Formula, Symmetry, Case, Method, Result, expt.
CaRhO6Br, P312, -, MACE-MPA-0+D3(BJ) (machine-learned potential), stiffness matrix element C44 37.15 GPa; isotropic Poisson ratio (VRH) 0.268; polycrystalline longitudinal sound velocity 5.351 km s⁻¹; polycrystalline shear wave velocity 3.014 km s⁻¹; elastic-constant Debye temperature T_D 425.6 K, -
face-centered cubic Pt, -, -, AM05, stiffness matrix element C44 90.89 GPa; isotropic Poisson ratio (VRH) 0.383; polycrystalline longitudinal sound velocity 4.251 km s⁻¹; polycrystalline shear wave velocity 1.854 km s⁻¹; elastic-constant Debye temperature T_D 253.3 K, "C44 76.5 GPa (single crystal, 300 K), Poisson's ratio 0.39 (298 K, annealed), longitudinal speed of sound 4.075 km/s (298 K), transverse speed of sound 1.67 km/s (298 K), Debye temperature 240 K (calorimetric, low-temperature limit)"
SnZr2, P4/nmm, using the Zr2Ge cell parameters, PET-MAD-S 1.6 (machine-learned potential), stiffness matrix element C44 30.01 GPa; isotropic Poisson ratio (VRH) 0.408, -
Au2Mg3Pt, P4/mmm, -, PET-OMAD-S (machine-learned potential), stiffness matrix element C44 63.63 GPa; isotropic Poisson ratio (VRH) 0.383, -
KNaSrCaCl6, R3, -, MACE-MPA-0 (machine-learned potential), stiffness matrix element C44 11.61 GPa; isotropic Poisson ratio (VRH) 0.313; polycrystalline longitudinal sound velocity 3.963 km s⁻¹; polycrystalline shear wave velocity 2.067 km s⁻¹; elastic-constant Debye temperature T_D 219.3 K, -
F3H6NiO3, R3m, -, PET-OMat-S (machine-learned potential), stiffness matrix element C44 4.35 GPa; isotropic Poisson ratio (VRH) 0.383; polycrystalline longitudinal sound velocity 4.543 km s⁻¹; polycrystalline shear wave velocity 1.980 km s⁻¹; elastic-constant Debye temperature T_D 323.0 K, -
CdNb8, I4/mmm, -, GFN1-xTB (tight binding), stiffness matrix element C44 43.33 GPa; isotropic Poisson ratio (VRH) 0.329; polycrystalline longitudinal sound velocity 3.878 km s⁻¹; polycrystalline shear wave velocity 1.956 km s⁻¹; elastic-constant Debye temperature T_D 245.3 K, -
Ge2Ni3SiZr3, P-62m, -, DFT-PBEsol, stiffness matrix element C44 122.6 GPa; isotropic Poisson ratio (VRH) 0.290; polycrystalline longitudinal sound velocity 6.027 km s⁻¹; polycrystalline shear wave velocity 3.277 km s⁻¹; elastic-constant Debye temperature T_D 441.2 K, -
Al5Cr, P-62m, -, SevenNet-0 (machine-learned potential), stiffness matrix element C44 25.53 GPa; isotropic Poisson ratio (VRH) 0.360; polycrystalline longitudinal sound velocity 6.083 km s⁻¹; polycrystalline shear wave velocity 2.841 km s⁻¹; elastic-constant Debye temperature T_D 385.9 K, -
Zr3Au5, P4/mmm, -, PET-OMat-S (machine-learned potential), stiffness matrix element C44 48.23 GPa; isotropic Poisson ratio (VRH) 0.400, -
Na2S4SiZn, I-4, external pressure of 2 GPa, DFT-PBEsol, stiffness matrix element C44 21.54 GPa, -
Sn6SSeTe4, P-3m1, -, MACE-MPA-0 (machine-learned potential), stiffness matrix element C44 32.69 GPa; isotropic Poisson ratio (VRH) 0.288; polycrystalline longitudinal sound velocity 3.358 km s⁻¹; polycrystalline shear wave velocity 1.831 km s⁻¹; elastic-constant Debye temperature T_D 194.7 K, -
GeSnTaZr, P3m1, -, PET-MAD-S 1.6 (machine-learned potential), stiffness matrix element C44 124.0 GPa; isotropic Poisson ratio (VRH) 0.314; polycrystalline longitudinal sound velocity 4.542 km s⁻¹; polycrystalline shear wave velocity 2.364 km s⁻¹; elastic-constant Debye temperature T_D 285.7 K, -
GaNiPd2, P4/mmm, -, PET-OMat-S (machine-learned potential), stiffness matrix element C44 78.00 GPa; isotropic Poisson ratio (VRH) 0.341; polycrystalline longitudinal sound velocity 4.840 km s⁻¹; polycrystalline shear wave velocity 2.379 km s⁻¹; elastic-constant Debye temperature T_D 330.9 K, -
Ga3InP3Sb, P3m1, using the InGa3As3Sb cell parameters, PET-OMAD-S (machine-learned potential), stiffness matrix element C44 28.17 GPa; isotropic Poisson ratio (VRH) 0.205; polycrystalline longitudinal sound velocity 4.427 km s⁻¹; polycrystalline shear wave velocity 2.697 km s⁻¹; elastic-constant Debye temperature T_D 301.2 K, -
La4Mg3Sn, R-3m, -, MACE-MPA-0 (machine-learned potential), stiffness matrix element C44 15.12 GPa; isotropic Poisson ratio (VRH) 0.305; polycrystalline longitudinal sound velocity 3.548 km s⁻¹; polycrystalline shear wave velocity 1.881 km s⁻¹; elastic-constant Debye temperature T_D 199.7 K, -